Simulation summary

compound, symmetry, case, measured, functional, remark, result
Sn2Sb2Se5, P-3m1, -, -, Boltzmann equation in r2SCAN+rVV10, -, mean relative phonon linewidth at room temperature (dispersion-corrected r2SCAN) 12.8 %
Hg3ZnSe4, P-43m, -, -, HSEsol, -, average volume per atom 26.7 Å³ per atom
SrAg2SnSe4, I222, -, -, r2SCAN+rVV10, -, incompressibility 40 GPa
InS, P63/mmc, -, "InS (Pnnm): band gap = 1.9 eV (single crystal, 300 K, optical measurements)", HSE06, -, theoretical band-gap energy 1.70 eV
Fe7Co, Im-3m, (411) surface, -, r²SCAN, -, γ_surf 2.67 J/m^2
MnV2O5, Cmcm, -, -, r²SCAN, without scattering by spins, "lattice thermal conductivity along the a axis at room temperature from the Boltzmann transport equation with r2SCAN 9.23 W/m·K; BTE-calculated b-direction phonon thermal conductivity κ_ph at room temperature in r2SCAN 9.39 W/m·K; phonon thermal conductivity along the c axis at room temperature from r2SCAN Boltzmann transport calculations 9.80 W/m·K; isotope-pure κ_ph at room temperature, averaged over directions (BTE, r2SCAN) 9.48 W/m·K; phonon thermal conductivity κ_ph in the direction where it is highest, from the Boltzmann equation with r2SCAN at room temperature 9.80 W/m·K"
Lu6WO12, R-3, -, -, DD-RSH-CAM with spin-orbit coupling, -, theoretical band-gap energy 5.42 eV
Ta2Ni3Ga, P63/mmc, (10-13) surface, -, r²SCAN, -, γ_surf 2.51 J/m^2
CaNi2Ge2, I4/mmm, -, -, r²SCAN, -, width of the hyperbolic energy window 0.00 eV; CIELAB chroma 6; lightness index L* 68; red–green coordinate a* 5; minimum plasma frequency over polarization directions 5.29 eV; median-to-maximum ratio of the plasma frequencies along the three principal axes 1
Ca4Ni3C5, C2/m, -, -, "r2SCAN, for the best-conducting or the mean polarisation", above a zero of ε1 at 0.47 eV that is too damped to count, lowest plasmon energy ħω_p (highest-conductivity or averaged polarization) 11.17 eV
NaBiGeTe3, P3m1, -, -, r2SCAN+rVV10, -, net spin moment 0.00 μB per atom
ZrB, R-3m, -, -, r²SCAN, -, "phonon-limited resistivity at room temperature along the most conductive direction (r2SCAN, with any spin-orbit correction) 12.89 μΩ cm"
Sr3Ga2O6, R-3, -, -, HSE06, -, formation energy -2.46 eV/atom
Na2HgSiO4, I-42m, -, -, r²SCAN, without LO-TO splitting, ω_max(Γ) 879 cm⁻¹
Y3MnCo8, R-3m, -, -, "r2SCAN, for the best-conducting or the mean polarisation", above a zero of ε1 at 0.30 eV that is too damped to count, lowest plasmon energy ħω_p (highest-conductivity or averaged polarization) 14.14 eV
Zn2AuBO4, I-42m, -, -, HSE06, -, net spin moment 0.00 μB per atom